DFT results

Ca₃HfSi₂O₉ [P2₁/c, monoclinic] by an estimate of Ce³⁺'s light (PBEsol ΔSCF and a learned potential's force constants) → estimated Ce³⁺ Stokes shift 0.20 eV, predicted full width at half maximum of each of the two Ce³⁺ emission sub-bands at room temperature 182 meV
CuBeGaSe₃ [Cm, monoclinic] by r2SCAN → B0 72 GPa
GdVF6 [Fm-3m] by r2SCAN+U → enthalpy of formation -3.7 eV/atom
RbCu₇Sb₈F₄₈ [Fm-3m, cubic], spin-unpolarized by r2SCAN → ρ 3.59 g/cm³, E_coh per atom 3.63 eV/atom, N(EF) 0.095 per eV per atom
LaAl₃O₆ [C2/c, monoclinic], point defect Coᵢ by r2SCAN, against HSE06's band edges → depth of the donor charge transition level from the CBM 1.24 eV, acceptor ionization energy ΔEA from the valence band edge 5.15 eV, energy separation between the deepest defect level and the nearest band edge 2.73 eV
HfGeO4 [I41/a] by HSE06 → cell volume per atom 10 Å³ per atom; vs measured: volume = 10.34 Å³/atom (diffraction)
CaTa2O6 [Pm-3] by HSE06 → calculated minimum direct band gap 4.02 eV, bandgap calculated with spin–orbit coupling (SOC) 3.90 eV; vs measured: CaTa2O6 (phase not stated): band gap = 4.0 eV
CaCo₂P₂ [I4/mmm, tetragonal] by r2SCAN → maximum on-site magnetic moment 0.73 μ_B, magnetisation μ0M 0.23 T, magnitude of the spin polarization at the Fermi level 21 %, energy of the lowest non-ferromagnetic order relative to the ferromagnetic state 4 meV per magnetic atom; vs measured: ordered moment = 0.35 μB (single crystal, for Co, 4.2 K, zero-field 59Co NMR)
Cd₂Sn₂SbP₃ [C2, monoclinic], (310)-oriented surface by r2SCAN+rVV10 → surface energy γ 0.8 J m-2
NaSr₃RuO₆ [R-3c, rhombohedral] by r2SCAN → ρ 5.20 g/cm³, ΔE vs. competing phases -86 meV per atom, E_coh per atom 5.14 eV/atom
Y₂Ni₁₂Sb₇ [P-6, hexagonal] by r2SCAN → net magnetic moment μ 0.0 μB/atom
Tl₅Al₃Se₈ [P-42m, tetragonal] by r2SCAN+rVV10 → B0 33 GPa
YIn₂S₄ [R-3m, rhombohedral] by r2SCAN+rVV10 → cell volume per atom 26 Å³ per atom
Hf₃GaC [Pm-3m, cubic] by r2SCAN → cell volume per atom 17 Å³ per atom
LiRhO2 [Fd-3m] by r2SCAN+rVV10 → cell volume per atom 9 Å³ per atom
CoSn3Ge8Te12 [P1] by r2SCAN+rVV10 → ρ 6.24 g/cm³, ΔE vs. competing phases 88 meV per atom, E_coh per atom 3.30 eV/atom, N(EF) 0.24 per eV per atom